DFT results

| compound | symmetry | case | theory | remark | result | measured |
|---|---|---|---|---|---|---|
| CdHgTe2 | Cm | - | PBEsol | - | volume 34.3 Å³ per atom | - |
| HfZrSeS3 | - | sheet | PET-OMAD-S (machine-learned potential) | - | energy of mixing from HfZrSe4 and HfZrS4 as such sheets 0.181 meV/atom | - |
| FeNiB2 | Pmn21 | - | r2SCAN | - | calculated band gap 0.00 eV | - |
| SiSSe | - | arsenic on the selenium site in a sheet, 1-in-12 replacement | PBE | doubtful | net spin moment of the cell 0.987 μB | - |
| La2FeAlO6 | R-3 | (11-20) facet, 11.1 Å slab | PBE | not the ground state | largest spin moment on one atom 3.746 μB | - |
| Li2GeWO6 | R-3 | - | revPBE | doubtful: it includes the strain energy of another functional's geometry | formation energy -1.82 eV per atom | - |
| Zn6P3I2Br | P31m | - | PBEsol | - | bulk modulus 31 GPa | - |
| MgCdSe2 | I-42d | (110) facet, 6.4 Å slab | PBEsol | - | surface energy 0.45 J/m² | - |
| wurtzite InP | P63mc | (10-10) surface, 7.3 Å film | HSE06@PBE | - | calculated band gap 1.76 eV | InP (wurtzite, P63mc): band gap 1.49 eV (nanostructure, 10 K, transient Rayleigh scattering) |
| EuMnO2 | R-3m | - | PET-OMat-S (machine-learned potential) | not the ground state | shear modulus (Hill average) 42.24 GPa; Young's modulus (Hill average) 112.3 GPa; elastic constant C11 166.6 GPa; elastic constant C12 88.64 GPa; elastic constant C13 73.74 GPa; elastic constant C33 184.9 GPa | - |
| PtPdSi | I-4m2 | nickel on the platinum site, (001)-oriented, in-plane biaxial strain of +3%, 1 of 8 sites doped | PBEsol | - | lattice constant a 4.125 Å; lattice constant c 5.464 Å; mean distance from the doped site to its 10 nearest neighbours 2.670 Å; change in volume per atom -0.640 % | - |
| rhombohedral K2Sn2O3 | - | - | MACE-MPA-0+D3(BJ) (machine-learned potential) | - | volume 21.9 Å³ per atom | volume 21.28 Å³/atom (diffraction) |
| YHfC4 | Pmmm | calcium on the yttrium site, 25% Ca substitution | PBE | - | density of states within about 0.4 eV of the Fermi level 0.211 states/eV per atom | - |
| hafnium digermanide | Cmcm | (001) facet, 7.5 Å slab | PBE | - | surface energy 1.15 J/m² | - |
| CsNaF2 | R-3m | - | PBE | - | mean electron effective mass 0.44 electron masses | - |
| delta′-niobium nitride | P63/mmc | - | PBE | - | density of states within about 0.2 eV of the Fermi level 0.205 states/eV per atom; mean Fermi velocity 4.497 10⁵ m/s | - |
| Cd3S2Se | Imm2 | (010) surface, 12.6 Å film | TPSS | - | electron affinity 4.34 eV | - |
| LiZn5 | P-62m | - | PBE | - | formation energy -0.12 eV per atom | - |
| WSeS | P-6m2 | neutral W vacancy (next to 6 Se), 24-atom cell, from the pure elements | PBE | doubtful: it includes the strain energy of another functional's geometry | formation energy 4.44 eV | - |
| Ag2ClBr | R-3m | (11-20) facet, 3.9 Å slab | PBEsol | - | electron affinity 4.36 eV | - |
| AgGaTe2 | I-42d | Sn substituting for Ga, 1 in 8 | PBE0 | - | largest spin moment on one atom 0.107 μB | - |
| In2Ga3AlN6 | P3m1 | neutral nitrogen vacancy (site 3 of 6), 48-atom simulation cell, with respect to the elemental phases | PBEsol | - | formation energy 2.62 eV | - |
| Sn2Pb2P2BrCl | P2/m | - | PBE0 | doubtful: it includes the strain energy of another functional's geometry | energy of mixing from SnPbPBr and SnPbPCl in the P2/m structure -2.118 meV/atom | - |
| In6Al2SbAs7 | Amm2 | - | PBE | - | density 5.005 g/cm³; mean distance to the nearest neighbour 2.594 Å; lattice constant a 8.652 Å; lattice constant b 8.683 Å; lattice constant c 12.27 Å; mean distance from Sb to its 4 nearest neighbours 2.750 Å | - |